Simulation summary

With LDA, we obtain for S2 W1 [R-3m, No. 166] a volume of 16.6 Å³/atom. As measured, S2 W1 (R3m) has a volume of 17.74 Å³/atom (diffraction).
Calculations on La2Lu2PSbBi2 [P2/m] with HSE yield a density of states within about 0.4 eV of the Fermi level of 0.112 states/eV per atom and a highest zone-centre vibration of the computed cell of 229.6 cm⁻¹.
With WC, we obtain for face-centered cubic Pt (+2% strain applied along the [111] axis) a resistivity times mean free path, ρλ (in the basal plane) of 3.402 10⁻¹⁶ Ω m² and a resistivity times mean free path, ρλ (along c) of 3.789 10⁻¹⁶ Ω m².
With r²SCAN, we obtain for KGeSb [P3m1] a calculated band gap of 0.32 eV.
With GGA-PBEsol, we obtain for MgSnBi2 [I-42d] (remark: metallic, and in good metals electrons carry most of the heat; the lattice part leaves out scattering by electrons, so may be too high) a lowest optical phonon at the zone centre (negative if imaginary) of 16.46 cm⁻¹, a mean lattice thermal conductivity at 300 K of 0.770 W/(m K), a lattice thermal conductivity across the c axis at 300 K of 0.793 W/(m K), a lattice thermal conductivity along the c axis at 300 K of 0.722 W/(m K) and a mean lattice thermal conductivity at 300 K with a single isotope of each element of 0.774 W/(m K).
With r²SCAN, we obtain for layered hexagonal MgMoN2 (-1% strain applied along the [0001] axis) an energy relative to the unstrained cell of 1.617 meV/atom and a uniaxial stress, positive in tension of -5.403 GPa.
With HSE, we obtain for zinc-blende ZnSe [F-43m] (+2% biaxial strain in the (110) plane) a calculated band gap of 2.18 eV. In the lab, unstrained ZnSe (zincblende, F-43m) shows a band gap of 2.7 eV (298 K).
Calculations on Al3 Co5 [Im-3m, No. 229] with LDA (remark: doubtful) yield an energy of formation of -0.45 eV/atom.
Calculations on Ga1 Mg5 [R32, No. 155] with GGA-PBEsol yield a density of states within about 0.2 eV of the Fermi level of 0.413 states/eV per atom, a Drude plasma energy (mean over directions) of 6.407 eV, a Drude plasma energy (in the basal plane) of 6.148 eV, a Drude plasma energy (along c) of 6.897 eV, a resistivity times mean free path, ρλ (mean over directions) of 11.67 10⁻¹⁶ Ω m² and a resistivity times mean free path, ρλ (in the basal plane) of 12.48 10⁻¹⁶ Ω m².
Calculations on Ag1 Al2 Ni1 [R3m, No. 160] with EAM (force field) (remark: without LO-TO splitting) yield a top optical phonon of 287 cm-1.
Calculations on As2 In7 P2 Sb3 [R3m, No. 160] (+2.4% strain applied along the [0001] axis) with r²SCAN yield a mean transverse strain of -0.531 %.
Calculations on Cd1 Zn6 Zr2 [P6/mmm, No. 191] with PET-OMAD-S (machine-learned potential) yield a lowest optical phonon at the zone centre (negative if imaginary) of 77.20 cm⁻¹.